Computed values

Crystal	Symmetry	System	Theory	Volume [Å³ per atom]	measured
CrMoN2	P3m1	-2% strain applied along the [1-100] axis	DFT (PBE)	9	-
Cu6SbSn	Pmm2	-1.5% strain applied along the [001] axis	DFT (PBE)	15	-
TaNbN2	P3m1	-	SevenNet-0 (machine-learned potential)	13	-
CdHgS4Zn2	P3m1	-	Stillinger-Weber (force field)	22	-
In	I4/mmm	-	DFT (PBE)	27	volume 26.02 Å³/atom (diffraction)
PbSiC2	P3m1	-0.5% biaxial strain in the (10-10) plane	PW91	15	-
O6SnSr2Zr	P4/m	(001) biaxial strain, ε = +1%	rigid-ion Morse (force field)	14	-
O2SnTeTi	Pmm2	-	DFT-LDA	19	-